DFT results

| Compound | Symmetry | Case | Method | Remark | Result | experimental value |
|---|---|---|---|---|---|---|
| GaInS2 | P6_3mc, no. 186 | two-dimensional crystal, 3 layers | HSE06@PBE | - | computed lowest direct band-gap energy E_dir 1.970 eV | - |
| GeSi3(100) surface | C2, no. 5 | 6.7 Å film, hydrogen-capped | DFT (r2SCAN) | - | electron affinity χ 3.58 eV | - |
| NbTaLi2O6 | R-3, no. 148 | substitutional Sn impurity at the Ta site (SnTa), 1 in 4 | DFT (PBE) | doubtful | energy of substitution 6.74 eV | - |
| ZrNF(001) surface | P2_1/c, no. 14 | 10.6 Å film | HSE06@PBE | - | computed lowest direct band-gap energy E_dir 2.453 eV | - |
| hexagonal GaInO3 | P6_3/mmc, no. 194 | neutral antisite Ga on the In sublattice (GaIn), 30-atom cell, from the pure elements | WC | doubtful: it includes the strain energy of another functional's geometry | E_form -0.36 eV | - |
| Li3SbO4 | I4/mmm, no. 139 | - | DFT (PBEsol) | - | computed band gap 1.96 eV | - |
| YF3 | Pm-3m, no. 221 | - | DFT (r2SCAN) | - | mean atomic volume 20.6 Å^3/atom | YF3 (Pnma): volume = 11.95 Å³/atom (diffraction) |
| TaZrCu | I4mm | - | DFT (PBEsol) | - | computed band gap 0.00 eV | - |
| cubic TaC(001) surface | - | 4.5 Å film | DFT (r2SCAN) | - | workfunction 3.14 eV | work function = 4.3 eV ((001) face, experiment quoted from Aizawa) |
| AlScN2 | P3m1, no. 156 | neutral native Al interstitial (Al_i), 48-atom cell | DFT (PBE) | - | computed largest spacing between adjacent energy levels near the Fermi level 0.731 eV; computed electronic gap between occupied and empty levels 0.145 eV | - |
| BP(11-20) surface | R-3m, no. 166 | 6.4 Å film | hybrid DFT (HSE06) | - | computed lowest direct band-gap energy E_dir 1.313 eV | BP (F-43m): smallest direct gap = 4.25 eV (film, photo- and electroreflectance) |
| NbW3S4Se4 | R3m | sheet, 1 layer | PBE+D3(BJ) | doubtful | workfunction 5.21 eV | - |